Computed values

formula; symmetry; system; theory; remark; highest Γ-point phonon frequency [cm⁻¹]; experiment
tetragonal F4LiY; I4_1/a; -; revPBE; without LO-TO splitting; 418; highest zone-centre phonon 447 cm⁻¹ (Raman)
cubic perovskite CoF3Rb; -; -; RPBE; without LO-TO splitting; 279; highest zone-centre phonon 372.6 cm⁻¹ (infrared reflectivity fit)
β-MnS; F-43m; -; SCAN; without LO-TO splitting; 289; MnS (rock salt, Fm-3m): highest zone-centre phonon 185 cm⁻¹ (infrared reflectance)
CsCl-type ClTl; -; -; vdW-DF2; without LO-TO splitting; 43; zone-centre TO phonon 63.7 cm⁻¹ (single crystal, 298 K)
T′-phase CuNd2O4; -; -; HSE; without LO-TO splitting; 521; highest zone-centre phonon 511 cm⁻¹ (tetragonal T' structure, single crystal, infrared reflectivity)
cubic AsGa; -; -; optB88-vdW; without LO-TO splitting; 252; highest zone-centre phonon 268.2 cm⁻¹ (far-infrared ellipsometry)
chalcopyrite ZnSnP2; I-42d; -; B3LYP; without LO-TO splitting; 345; -
1T-Se2Ti; -; -; optB86b-vdW; without LO-TO splitting; 297; -
rhombohedral Sb2Te3; R-3m; -; r²SCAN; without LO-TO splitting; 171; highest zone-centre phonon 165 cm⁻¹ (rhombohedral, Raman spectroscopy)
γ-CuBr; F-43m; -; BEEF-vdW; without LO-TO splitting; 103; highest zone-centre phonon 138 cm⁻¹ (single crystal, 80 K, Raman)
alpha-CuGaO2; -; -; RPBE; without LO-TO splitting; 654; highest zone-centre phonon 729 cm⁻¹ (rhombohedral delafossite, Raman spectroscopy)
brucite Mg(OH)2; P-3m1; -; PET-OMAD, harmonic, on a structure that the potential relaxed and DFT didn't; without LO-TO splitting; 3695; highest zone-centre phonon 3696 cm⁻¹ (brucite, powder, FTIR)
anosovite-type N5Ta3; -; -; OFR2; without LO-TO splitting; 886; N5Ta3 (orthorhombic N5Ta3, Cmcm): highest zone-centre phonon 910 cm⁻¹ (film, 300 K, Raman spectroscopy)
orthorhombic FeO3Y; Pnma; -; HSE; without LO-TO splitting; 666; -
AlSb; F-43m; -; HSEsol; without LO-TO splitting; 323; highest zone-centre phonon 319 cm⁻¹ (infrared reststrahlen reflectivity)
ilmenite CoO3Ti; -; -; r²SCAN+U, harmonic; without LO-TO splitting; 694; highest zone-centre phonon 693 cm⁻¹ (ilmenite, single crystal, 300 K, polarized Raman scattering)
rock-salt MgO; -; -; B3LYP; without LO-TO splitting; 372; highest zone-centre phonon 396.5 cm⁻¹ (rocksalt, single crystal, 295 K, infrared reflectance)
cubic Cu3N; -; -; SCAN; without LO-TO splitting; 678; Cu3N (cubic anti-ReO3, Pm-3m): highest zone-centre phonon 629.1 cm⁻¹ (film, FTIR reflectivity and transmissivity)
monoclinic S3Ti; P2_1/m; -; PET-OMat, harmonic, on a structure that the potential relaxed and DFT didn't; without LO-TO splitting; 545; highest zone-centre phonon 559 cm⁻¹ (298 K, Ag mode, Raman)
NaCl-type TeYb; -; -; r²SCAN+D4; without LO-TO splitting; 120; zone-centre TO phonon 98 cm⁻¹ (IR)
spinel Cr2HgS4; -; -; RPBE; without LO-TO splitting; 345; -
pyrope (Al2Mg3O12Si3); -; -; PBE0; without LO-TO splitting; 1075; -
cubic AgBiBr6Cs2; -; -; HSE; without LO-TO splitting; 171; highest zone-centre phonon 177.3 cm⁻¹ (single crystal, multi-wavelength Raman spectroscopy)
chalcopyrite CuInS2; I-42d; -; r²SCAN+D3; without LO-TO splitting; 328; highest zone-centre phonon 328 cm⁻¹ (infrared spectroscopy)
wurtzite BeO; -; -; BLYP; without LO-TO splitting; 864; highest zone-centre phonon 1097 cm⁻¹ (bromellite, Raman)
tetragonal ClHg; I4/mmm; -; PBE+D3; without LO-TO splitting; 262; highest zone-centre phonon 270 cm⁻¹ (A1g symmetric Hg-Cl stretch, Raman)
monoclinic NiO4W; P2/c; -; optB88-vdW; without LO-TO splitting; 822; highest zone-centre phonon 892 cm⁻¹ (monoclinic wolframite, single crystal, 300 K, polarized Raman scattering)
rock-salt TmTe; Fm-3m; 4f electrons in the valence; LDA+U; without LO-TO splitting; 117; zone-centre TO phonon 115 cm⁻¹ (IR reflectivity)
hexagonal AlC2Ti3; P6_3/mmc; -; GGA-PBEsol; without LO-TO splitting; 673; highest zone-centre phonon 663 cm⁻¹ (by Raman scattering)
1T-Se2V; -; -; GGA-PBE; without LO-TO splitting; 341; -
tetragonal Cl4OW; I4; -; BEEF-vdW; without LO-TO splitting; 847; -
scheelite-type CaMoO4; I41/a; -; BLYP; without LO-TO splitting; 847; highest zone-centre phonon 877 cm⁻¹ (Raman spectroscopy)